First-principles data

Calculations on orthorhombic LiSiB$_{6}$ [Cmce] with r2SCAN yield a centre of the most intense infrared absorption band of 429 cm^-1, an IR intensity of the most intense mode of 246 km/mol, a total infrared intensity of 1307 km/mol and a maximum polar LO phonon wavenumber of 955 cm^-1. Experiment gives BaV2O6 (C222) a static permittivity of 11.92 (polycrystal, microwave Hakki-Coleman resonator). With r2SCAN, we obtain for monoclinic barium metavanadate [P2$_{1}$/c] a static dielectric constant ε$_{0}$ of 37.0. With r2SCAN, we obtain for rhombohedral Na$_{3}$AuS$_{2}$ [R$\bar{3}$c] (remark: without LO-TO splitting) a highest optical phonon frequency at Γ of 362 cm^-1. With r²SCAN + SOC, we obtain for electrons in Ba3SrSb2O9 [P-1] a Seebeck coefficient S at T = 900 K and doping concentration 1e+18 cm⁻³ of -531 μV/K, a Seebeck coefficient S at T = 900 K and doping concentration 1e+19 cm⁻³ of -335 μV/K and a Seebeck coefficient S at T = 900 K and doping concentration 1e+20 cm⁻³ of -150 μV/K.